DFT results

With DFT-LDA, we obtain for hexagonal diamond (C) a volume of 6 Å³ per atom. As measured, it has a volume of 5.56 Å³/atom (diffraction).

Calculations on Pb4HgSe5 (No. 139) with DFT (PBEsol) yield a volume of 27 Å³ per atom.

With AM05, we obtain for Co3Pt7 (C2/m) a net moment of 0.8 μB per atom.

With HSE06 hybrid DFT, we obtain for Ba2PdS (No. 123) a volume of 34 Å³ per atom.